LAK gives a nanosheet of GeS an electron affinity of 4.15 eV.
PBEsol predicts that NiW (space group Pmm2) (-1.5% biaxial strain in the (001) plane) has an average DOS within approximately ±0.2 eV of the Fermi level of 0.902 states/eV per atom, a strain energy per atom of 7.718 meV/atom and a half-trace of the in-plane stress tensor (compression negative) of -6.030 GPa.
PBE predicts that monoclinic Ti3NbO8 (space group P2/m, No. 10) (+1% biaxial strain in the (010) plane) has a strain energy per atom of 2.039 meV/atom and a half-trace of the in-plane stress tensor (compression negative) of 3.308 GPa.
Experimentally, Bi2O3 (α (bismite), P21/c) has a density of 9.371 g/cm³ (298 K, X-ray density). r2SCAN gives Bi2O3 (space group P-3m1) a cell parameter a of 3.864 Å, a unit-cell edge length c of 5.941 Å, a crystallographic density Dx of 10.07 g cm⁻³ and a mean NN distance of 2.373 Å.
r2SCAN gives trigonal ordered Si1.5Ge0.5C (space group P3m1, No. 156) (remark: doubtful: it includes the strain energy of another functional's geometry) a heat of formation of 0.20 eV atom⁻¹.
LDA+U predicts that orthorhombic FeVS2F2 (space group Pmm2, No. 25) has a theoretical band gap of 0.00 eV.
PET-MAD-S 1.6 (machine-learned potential) predicts that L12 Pd3La (-2% biaxial strain in the (001) plane) has a min. optical phonon freq. at Γ (imag. as negative) of 91.49 cm-1.
MACE-MPA-0 (machine-learned potential) predicts that orthorhombic TiWSi2 (space group Pmc21, No. 26) (-2% uniaxial strain along [001]) (remark: doubtful: it relaxed to a cell whose proportions differ from the given one's by over 8%) has a cell volume per atom of 14.1 Å3/atom.
r2SCAN gives Li4Mn3O6 (space group P1) a maximum site-projected spin moment of 4.410 Bohr magnetons.
rSCAN predicts that trigonal SiSe2 (space group P3121, No. 152) (remark: doubtful: it includes the strain energy of another functional's geometry) has an energy difference ΔE with respect to the P6222 phase of -150.6 meV/atom.
PBEsol predicts that Ag2In3 (space group C2/m) (at 1 GPa) has a crystallographic density Dx of 8.951 g cm⁻³ and a volume change of -1.526 %.
PBEsol predicts that NiCo2SiGe (space group P3m1) has a cell parameter a of 3.778 Å, a unit-cell edge length c of 4.834 Å, a crystallographic density Dx of 7.705 g cm⁻³, a mean NN distance of 2.320 Å, a shortest Co–neighbor distance in the first coordination shell of 2.188 Å and a distance from Co to its farthest first-shell neighbor of 2.503 Å.
PBEsol predicts that monoclinic In5AlNAs5 (space group Pm, No. 6) has a cell volume per atom of 24.5 Å3/atom.
PBE gives rhombohedral CuNi2Co2 (space group R-3m, No. 166) (remark: doubtful: it includes the strain energy of another functional's geometry) a heat of formation of 0.07 eV atom⁻¹.
Experiment gives GaP (P63mc) a band gap of 2.19 eV (nanostructure, film, 10 K, photoluminescence excitation). HSE06@PBE predicts that wurtzite GaP has a theoretical min. direct gap of 2.161 eV.
GFN1-xTB (tight binding) predicts that trigonal GeSi3C3Sn (space group P3m1, No. 156) (at 12 GPa) has a cell volume per atom of 13.1 Å3/atom.